Calculated properties

Formula, Space group, Case, Theory, Result, experimental value
lithium thiophosphate, I-42m, -, "r2SCAN, harmonic", "minimum optical phonon frequency at q = 0 (r2SCAN, imaginary given as negative) 104 cm⁻¹; highest Γ-point phonon frequency without LO-TO splitting (r2SCAN) 535 cm⁻¹; lowest cell-doubling phonon frequency (r2SCAN, negative if imaginary) 63 cm⁻¹; frequency of the most unstable phonon mode from r2SCAN (negative, or 0 if all modes are stable) 0 cm⁻¹; highest lattice vibrational frequency from the r2SCAN meta-GGA 575 cm⁻¹; avg. phonon freq. (DFT, r2SCAN) 291 cm⁻¹", -
LiIrH8, I-4, -, "r2SCAN+D4, harmonic", "minimum optical phonon frequency at q = 0 (r2SCAN, imaginary given as negative) 131 cm⁻¹; highest Γ-point phonon frequency without LO-TO splitting (r2SCAN) 2260 cm⁻¹; lowest cell-doubling phonon frequency (r2SCAN, negative if imaginary) 29 cm⁻¹; frequency of the most unstable phonon mode from r2SCAN (negative, or 0 if all modes are stable) 0 cm⁻¹; highest lattice vibrational frequency from the r2SCAN meta-GGA 2262 cm⁻¹; avg. phonon freq. (DFT, r2SCAN) 944 cm⁻¹", -
cubic potassium hexafluorosilicate, Fm-3m, -, "r2SCAN+rVV10, harmonic", "minimum optical phonon frequency at q = 0 (r2SCAN, imaginary given as negative) 85 cm⁻¹; highest Γ-point phonon frequency without LO-TO splitting (r2SCAN) 734 cm⁻¹; lowest cell-doubling phonon frequency (r2SCAN, negative if imaginary) 54 cm⁻¹; frequency of the most unstable phonon mode from r2SCAN (negative, or 0 if all modes are stable) 0 cm⁻¹; highest lattice vibrational frequency from the r2SCAN meta-GGA 810 cm⁻¹; avg. phonon freq. (DFT, r2SCAN) 324 cm⁻¹", "highest zone-centre phonon = 740 cm⁻¹ (powder, infrared absorption in Nujol mull)"
TlCu3S2, P-3m1, element: Tl, "r2SCAN, harmonic", "minimum optical phonon frequency at q = 0 (r2SCAN, imaginary given as negative) 40 cm⁻¹; highest Γ-point phonon frequency without LO-TO splitting (r2SCAN) 429 cm⁻¹; lowest cell-doubling phonon frequency (r2SCAN, negative if imaginary) 22 cm⁻¹; frequency of the most unstable phonon mode from r2SCAN (negative, or 0 if all modes are stable) 0 cm⁻¹; highest lattice vibrational frequency from the r2SCAN meta-GGA 437 cm⁻¹; avg. phonon freq. (DFT, r2SCAN) 161 cm⁻¹", -
palladium(II) chloride, C2/m, -, "r2SCAN+rVV10, harmonic", "minimum optical phonon frequency at q = 0 (r2SCAN, imaginary given as negative) 50 cm⁻¹; highest Γ-point phonon frequency without LO-TO splitting (r2SCAN) 323 cm⁻¹; lowest cell-doubling phonon frequency (r2SCAN, negative if imaginary) 22 cm⁻¹; frequency of the most unstable phonon mode from r2SCAN (negative, or 0 if all modes are stable) 0 cm⁻¹; highest lattice vibrational frequency from the r2SCAN meta-GGA 354 cm⁻¹; avg. phonon freq. (DFT, r2SCAN) 189 cm⁻¹", -
marcasite-type ruthenium ditelluride, Pnnm, -, "r2SCAN+rVV10, harmonic", "minimum optical phonon frequency at q = 0 (r2SCAN, imaginary given as negative) 106 cm⁻¹; highest Γ-point phonon frequency without LO-TO splitting (r2SCAN) 241 cm⁻¹; lowest cell-doubling phonon frequency (r2SCAN, negative if imaginary) 64 cm⁻¹; frequency of the most unstable phonon mode from r2SCAN (negative, or 0 if all modes are stable) 0 cm⁻¹; highest lattice vibrational frequency from the r2SCAN meta-GGA 273 cm⁻¹; avg. phonon freq. (DFT, r2SCAN) 168 cm⁻¹", "RuTe2 (Pa-3): highest zone-centre phonon = 247 cm⁻¹ (single crystal, 80 K, far-infrared reflectance peak)"
Cs2BaSnTe4, I-42m, -, "r2SCAN+rVV10, harmonic", "minimum optical phonon frequency at q = 0 (r2SCAN, imaginary given as negative) 37 cm⁻¹; highest Γ-point phonon frequency without LO-TO splitting (r2SCAN) 173 cm⁻¹; lowest cell-doubling phonon frequency (r2SCAN, negative if imaginary) -27 cm⁻¹; frequency of the most unstable phonon mode from r2SCAN (negative, or 0 if all modes are stable) -27 cm⁻¹; highest lattice vibrational frequency from the r2SCAN meta-GGA 180 cm⁻¹", -
ZrZnAl2, P4/mmm, -, "r2SCAN, harmonic", "minimum optical phonon frequency at q = 0 (r2SCAN, imaginary given as negative) 138 cm⁻¹; highest Γ-point phonon frequency without LO-TO splitting (r2SCAN) 335 cm⁻¹; lowest cell-doubling phonon frequency (r2SCAN, negative if imaginary) 104 cm⁻¹; frequency of the most unstable phonon mode from r2SCAN (negative, or 0 if all modes are stable) 0 cm⁻¹; highest lattice vibrational frequency from the r2SCAN meta-GGA 363 cm⁻¹; avg. phonon freq. (DFT, r2SCAN) 215 cm⁻¹", -
ScBeGa, P63/mmc, -, "r2SCAN, harmonic", "minimum optical phonon frequency at q = 0 (r2SCAN, imaginary given as negative) -227 cm⁻¹; highest Γ-point phonon frequency without LO-TO splitting (r2SCAN) 490 cm⁻¹; lowest cell-doubling phonon frequency (r2SCAN, negative if imaginary) -40 cm⁻¹; frequency of the most unstable phonon mode from r2SCAN (negative, or 0 if all modes are stable) -227 cm⁻¹; highest lattice vibrational frequency from the r2SCAN meta-GGA 522 cm⁻¹", -
Ra2LaPaO6, Fm-3m, -, "r2SCAN, harmonic", "minimum optical phonon frequency at q = 0 (r2SCAN, imaginary given as negative) -144 cm⁻¹; highest Γ-point phonon frequency without LO-TO splitting (r2SCAN) 756 cm⁻¹; lowest cell-doubling phonon frequency (r2SCAN, negative if imaginary) -132 cm⁻¹; frequency of the most unstable phonon mode from r2SCAN (negative, or 0 if all modes are stable) -144 cm⁻¹; highest lattice vibrational frequency from the r2SCAN meta-GGA 756 cm⁻¹; wavenumber of the octahedral tilting mode at the r2SCAN level (negative when imaginary) -144 cm⁻¹", -